Computed values

lithium gallium telluride (LiGaTe2) in I4/mcm by SCAN → theoretical band gap 0.23 eV; vs experiment: LiGaTe2 (I-42d): band gap 2.41 eV
Ca3Se2Te in P-3m1, under an applied pressure of 2 GPa by WC → theoretical band gap 1.39 eV
boron nitride (BN) in F-43m, biaxially strained by +1% in the (111) plane by HSE → theoretical band gap 5.84 eV; vs experiment: unstrained BN (zincblende, F-43m): band gap 6.4 eV (300 K, indirect)
ordered In0.25Ga0.75Te0.75S0.25 in P3m1, biaxially strained by +1% in the (0001) plane by MN15 → theoretical band gap 2.22 eV
aluminum vanadate (AlVO4) in F-43m by HSE12s → theoretical band gap 5.30 eV
BaTiMnAs2O in Pmmm by HISS → theoretical band gap 0.00 eV
spinel zirconium(IV) nitride by GW (G₀W₀@r2SCAN) → theoretical band gap 1.24 eV; vs experiment: Zr3N4 (phase not stated): band gap 2.2 eV (approximate value)
SnPb3Se3Te in R3m by DD-RSH-CAM → theoretical band gap 1.36 eV
nickel monoboride (NiB) in Cmcm, -3% strain applied along the [010] axis by HSE → theoretical band gap 0.00 eV; vs experiment: unstrained NiB (Cmcm): band gap 0 eV (metallic, no gap)
TaIr7 in Fm-3m by HSE → theoretical band gap 0.00 eV
Ca2YGa3 in P4/mmm by optB88-vdW → theoretical band gap 0.00 eV
Na2SrSbH in P4/mmm, lattice fixed to that of Na2CaSbH by r²SCAN → theoretical band gap 0.53 eV
ordered Ca2N2Se0.5S0.5 in C2 by r2SCAN+SOC → theoretical band gap 0.00 eV
ordered In0.5Ga0.5S0.5Se0.5 in R3m by HSE06+D3(BJ) → theoretical band gap 1.45 eV
PdTl2F6 in Fm-3m, -2.25% strain applied along the [110] axis by HLE17 → theoretical band gap 1.38 eV
HgPbSe2 in Pmc2_1 by B3PW91 → theoretical band gap 1.89 eV
Be2Al2Si2P3N3 in P1 by PBEsol+D3(BJ) → theoretical band gap 0.86 eV
Ca3CoC4 in C2/m by GGA-PBEsol → theoretical band gap 0.00 eV
LaSc2F3At6 in Cm by DD-RSH-CAM → theoretical band gap 2.73 eV
MgAl in Cmcm by MS0 (remark: doubtful: it relaxed to a cell whose proportions differ from the given one's by over 8%) → theoretical band gap 0.00 eV; vs experiment: MgAl (phase not stated): band gap 0 eV (metallic, no gap)
La2Pd2SiAs in P-6m2 by vdW-DF3-opt2 → theoretical band gap 0.00 eV
Mg3Sc4Rh in P4/mmm by PBEsol+DMFT → theoretical band gap 0.00 eV
ZrAl2Si in I-4m2 by HSE → theoretical band gap 0.00 eV
SiWCN in P3m1 by r²SCAN → theoretical band gap 0.00 eV
SrPb3Se4 in Cmmm, lattice fixed to that of SrPb3S4 by GGA-PBEsol → theoretical band gap 0.24 eV
VIrCo in P6_3/mmc, biaxially strained by +1.5% in the (0001) plane by MS2 → theoretical band gap 0.00 eV
CuPt-ordered Ga0.5Al0.5As, under an applied pressure of 1.5 GPa by r²SCAN → theoretical band gap 1.44 eV
Pb2CdSnTe4 in R3m, +2% [0001] uniaxial strain, lateral dimensions fixed by GGA-PBEsol (remark: doubtful: the gap is so narrow that the bands may be crossed or inverted) → theoretical band gap 0.05 eV
Bi3S3O2 in I4/mmm, +1.6% biaxial strain in the (001) plane by DSH → theoretical band gap 0.79 eV
CaIn2O4 in Cmcm by DD-PBE0+SOC → theoretical band gap 3.76 eV; vs experiment: CaIn2O4 (Pnma): band gap 3.2 eV (powder, approximate, RuO2-loaded photocatalyst)
GaS in R-3m, +2.25% shear strain between [11-20] and [0001] by DD-RSH-CAM → theoretical band gap 2.90 eV; vs experiment: GaS (3-layer polytype, R-3m): band gap 2.55 eV (film, room-temperature photoluminescence)
TiMnTe4 in P-3m1, at 2 GPa by MS-B86bl → theoretical band gap 0.00 eV